First-principles data

## Ba₂SrB₂O₆ (space group R-3m)
r²SCAN results
lattice constant a: 5.513 Å
lattice parameter c: 18.83 Å

## YSc₂Al₃N₆ (space group P-3m1), neutral Sc_{Y}, 48-atom simulation cell
HSE results
computed largest energy gap near the Fermi level: 1.034 eV
computed highest occupied to lowest unoccupied eigenvalue gap: 1.034 eV

## Mn2Fe2Co (space group R3m)
SevenNet-l3i5 (machine-learned potential) results
formation enthalpy: 0.02 eV atom⁻¹

## RbBiF₆ (rubidium hexafluorobismuthate) (space group R-3), (11-20) surface plane, 3.9 Å thin film
HSE results
EA: 5.57 eV

## chalcopyrite magnesium silicon phosphide, Sc_{Mg}, 1 of 16 replaced
r²SCAN+D3(BJ) results
remark: doubtful: the moment doesn't fit the electron count, so bands are partly filled on this k-mesh
computed largest energy gap near the Fermi level: 1.530 eV
computed highest occupied to lowest unoccupied eigenvalue gap: 0.000 eV
observed: undoped MgSiP2 (chalcopyrite, I-42d): band gap 2.34 eV (UV-vis-NIR transmittance)

## La₃Y₂ScO₆ (space group C2/m)
revTPSS results
remark: doubtful: it includes the strain energy of another functional's geometry
formation enthalpy: -2.85 eV atom⁻¹

## BaCu₃InS₄ (space group Ama2), Ga_{In}, 1 of 4 replaced
GGA-PBEsol results
substitution energy E_sub: -0.39 eV

## KLi2Au3P2 (space group R-3m)
AM05 results
formation enthalpy: -0.38 eV atom⁻¹